First-principles data

When 27R-SiC [R3m, No. 160] (+1.5% uniaxial deformation along [1-100]) is calculated with MACE-MPA-0 (machine-learned potential) (remark: without LO-TO splitting), the highest phonon wavenumber at q = 0 (without LO–TO splitting) is 868 1/cm. As measured, unstrained SiC (3C (zinc blende), F-43m) has a highest zone-centre phonon of 797.5 cm⁻¹ (292 K, FTIR reflectance).
When HgCd2Sn2Te5 [Imm2, No. 44] (at the lattice parameters of HgPb2Sn2Te5) is calculated with PET-OMAD-S (machine-learned potential) (remark: without LO-TO splitting), the highest phonon wavenumber at q = 0 (without LO–TO splitting) is 100 1/cm.
We ran PET-MAD-S 1.6 (machine-learned potential) on ScAg2In4 [P4/mmm, No. 123] (remark: without LO-TO splitting) and found that its highest phonon wavenumber at q = 0 (without LO–TO splitting) is 200 1/cm.
We ran rev-vdW-DF2 on RhSn2 [Fm-3m, No. 225] (biaxially strained by +2% in the (001) plane) (remark: without LO-TO splitting) and found that its highest phonon wavenumber at q = 0 (without LO–TO splitting) is 141 1/cm.
When ZnIn3PTe4 [P1, No. 1] is calculated with PBEsol (remark: without LO-TO splitting), the highest phonon wavenumber at q = 0 (without LO–TO splitting) is 319 1/cm.
When Nb2RuMo4 [R3m, No. 160] is calculated with PBEsol (remark: without LO-TO splitting), the highest phonon wavenumber at q = 0 (without LO–TO splitting) is 236 1/cm.
When Ca2AlTaO6 [R-3, No. 148] is calculated with PBEsol (remark: without LO-TO splitting), the highest phonon wavenumber at q = 0 (without LO–TO splitting) is 850 1/cm.
We ran HSE06+D3(BJ) on SiSe2F5 [C2/m, No. 12] (+0.75% shear deformation between [100] and [010]) (remark: without LO-TO splitting) and found that its highest phonon wavenumber at q = 0 (without LO–TO splitting) is 836 1/cm.
We ran LDA on Re3Ga [Fm-3m, No. 225] (at the lattice parameters of Mn3Ga) (remark: without LO-TO splitting) and found that its highest phonon wavenumber at q = 0 (without LO–TO splitting) is 329 1/cm.
We ran PBE0 on GaAsSSe3 [P1] (remark: without LO-TO splitting) and found that its highest phonon wavenumber at q = 0 (without LO–TO splitting) is 399 1/cm.
We ran PBEsol on CdSiN2 [I-42d, No. 122] (biaxially strained by -2.4% in the (001) plane) (remark: without LO-TO splitting) and found that its highest phonon wavenumber at q = 0 (without LO–TO splitting) is 913 1/cm.
When Au2In3 [P-3m1, No. 164] is calculated with LDA (remark: without LO-TO splitting), the highest phonon wavenumber at q = 0 (without LO–TO splitting) is 145 1/cm.
When Cd2ZnSeTe2 [I-4m2, No. 119] is calculated with PET-OMat-S+D3(BJ) (machine-learned potential) (remark: without LO-TO splitting), the highest phonon wavenumber at q = 0 (without LO–TO splitting) is 188 1/cm.
When SrHfPd2Al [I-4m2, No. 119] is calculated with MACE-MPA-0 (machine-learned potential) (remark: without LO-TO splitting), the highest phonon wavenumber at q = 0 (without LO–TO splitting) is 239 1/cm.
When Hg5ZnSe2Te4 [P3m1] is calculated with PET-OMAD-S (machine-learned potential) (remark: without LO-TO splitting), the highest phonon wavenumber at q = 0 (without LO–TO splitting) is 183 1/cm.
We ran PET-MAD-S 1.6 (machine-learned potential) on TiMoSi2 [C2/m, No. 12] (remark: without LO-TO splitting) and found that its highest phonon wavenumber at q = 0 (without LO–TO splitting) is 406 1/cm.